Computed values

[SCAN] neodymium tetraboride (P4/mbm, #127): formation enthalpy = -0.60 eV atom⁻¹ [measured: formation enthalpy -266 kJ/mol (give or take 0.016, at 298 K)]
[DFT-LDA] chalcopyrite cadmium tin diarsenide: V/N = 27.1 Å^3/atom
[G0W0 from PBE] M'-type yttrium orthotantalate, r2SCAN-optimized structure: computed E_g = 6.08 eV [measured: band gap 5.1 eV (powder, absorption edge and luminescence excitation)]
[revPBE+D3] BaEr2ZnO5 (Pnma, #62): V/N = 13.6 Å^3/atom [measured: volume 13.70 Å³/atom (diffraction)]
[revPBE+D3] sodium trihydrogen selenite (P2_1/c, #14): computed E_g = 4.20 eV [measured: optical gap 4.95 eV (α, single crystal, 293 K, optical absorption edge)]
[SCAN] TlCr5Se8 (C2/m, #12) (remark: in its own antiferromagnetic order): total magnetic moment per atom = 0.00 μ_B/atom
[PBE+D3] Ba3V2O8 (R-3m) (remark: the highest polar mode's): Γ-point TO mode frequency = 850 1/cm
[hybrid DFT (HSE06)] BaAg2SnS4 (I222): formation enthalpy = -0.90 eV atom⁻¹
[rev-vdW-DF2] layered perovskite Sr2RuO4 (I4/mmm): V/N = 13.6 Å^3/atom [measured: volume 13.63 Å³/atom (295 K, diffraction)]
[PBE+D3] blue bronze K3Mo10O30: longitudinal sound speed c_l = 4.77 km/s, transverse acoustic velocity = 2.84 km/s, Debye temperature = 349 K [measured: K0.30MoO3 (alloy, C2/m): Debye temperature 320 K (calorimetric, low-temperature specific heat)]
[HSE06+D3] osmium(IV) oxide (P4_2/mnm, #136) (remark: in its own antiferromagnetic order): total magnetic moment per atom = 0.00 μ_B/atom
[HSE06, corrected for spin-orbit coupling] IrSn2 (Fm-3m): formation enthalpy = -0.36 eV atom⁻¹
[PBE+D3] dysprosium sesquisulfide (Pnma, #62): formation enthalpy = -2.20 eV atom⁻¹
[hybrid DFT (HSE06)] gallium monophosphide, r2SCAN-optimized structure (remark: on the structure from r²SCAN, of the electrons alone, at long wavelengths): refraction index = 2.98, birefringence Δn = 0.000 [measured: refractive index 3.36 (zincblende, 300 K)]
[r²SCANh] dinickel orthosilicate spinel: computed lowest direct bandgap = 4.35 eV
[PBE+U] orthorhombic gadolinium ferrite: high-frequency dielectric constant ε_∞ = 6.62
[BLYP] CsBiGeS4 (P2_1/c, #14): computed E_g = 2.28 eV [measured: CsBiGeS4 (monoclinic): band gap 2.28 eV]
[r²SCAN+D3] niobium(V) bromide (P-1, #2): lattice constant a = 6.524 Å, cell parameter along the b axis = 7.106 Å, cell length c = 9.663 Å, α = 108.93 deg, crystallographic angle β = 90.92 deg, angle between the a and b axes = 116.13 deg
[DFT (PBEsol)] La4Ni3O10 (Cmce): computed E_g = 0.00 eV
[DFT (PBEsol)] 2H-stannic sulfide (P-3m1, #164), lattice parameters and atomic positions from r2SCAN+rVV10 (remark: on the structure from r²SCAN+rVV10, of the electrons alone, at long wavelengths): refraction index = 2.77, birefringence Δn = 0.485 [measured: refractive index 2.16 (along c), size of the birefringence 0.69 (CdI2 type, single crystal, at 690 nm)]
[r²SCAN+D3] rock-salt SrSe (Fm-3m): bulk modulus B = 47 GPa [measured: bulk modulus 45.2 GPa (powder)]
[r²SCAN+D4] γ-titanium monoaluminide: V/N = 16.0 Å^3/atom
[BLYP] AgAuTe4 (P2/c, #13): shear modulus (isotropic average) = 10.4 GPa, E_iso = 25.9 GPa, aggregate Poisson's ratio = 0.241, single-crystal elastic constant C11 = 39.6 GPa, single-crystal elastic constant C12 = 10.5 GPa, single-crystal elastic constant C13 = 15.0 GPa
[r²SCAN, harmonic] K3GdF6 (P21/c) (remark: without LO-TO splitting): top zone-centre optical mode = 459 1/cm
[BLYP] potassium iodide (Fm-3m, #225) (remark: of the electrons alone, at long wavelengths): refraction index = 1.64, birefringence Δn = 0.000 [measured: refractive index 1.667 (cubic, at 589 nm)]
[hybrid DFT (HSE06)] α-trimagnesium diantimonide: computed lowest direct bandgap = 1.75 eV
[vdW-DF2] spinel manganese thiochromite (Fd-3m, #227): formation enthalpy = -0.88 eV atom⁻¹
[DFT (PBE)] K3B6O10Br (R3m, #160): lattice constant a = 10.203 Å, cell length c = 9.070 Å [measured: a = 10.125, c = 8.869 Å (296 K, diffraction)]
[DFT (PBE)] InSb2Se4Br (C2/m, #12): lattice constant a = 21.611 Å, cell parameter along the b axis = 4.061 Å, crystallographic angle β = 120.50 deg [measured: a = 20.772, b = 4.002, c = 11.939 Å (293 K, X-ray diffraction, on the paper's own axes)]
[PBE0] tetragonal europium(III) vanadate (I4_1/amd, #141): computed lowest direct bandgap = 4.25 eV
[r²SCANh] lanthanum oxysulphate (C2/c, #15): computed lowest direct bandgap = 6.62 eV [measured: band gap 5.3 eV (monoclinic)]
[B3LYP] KAg2SbS4 (I-42m, #121): V/N = 28.1 Å^3/atom [measured: volume 25.01 Å³/atom (diffraction)]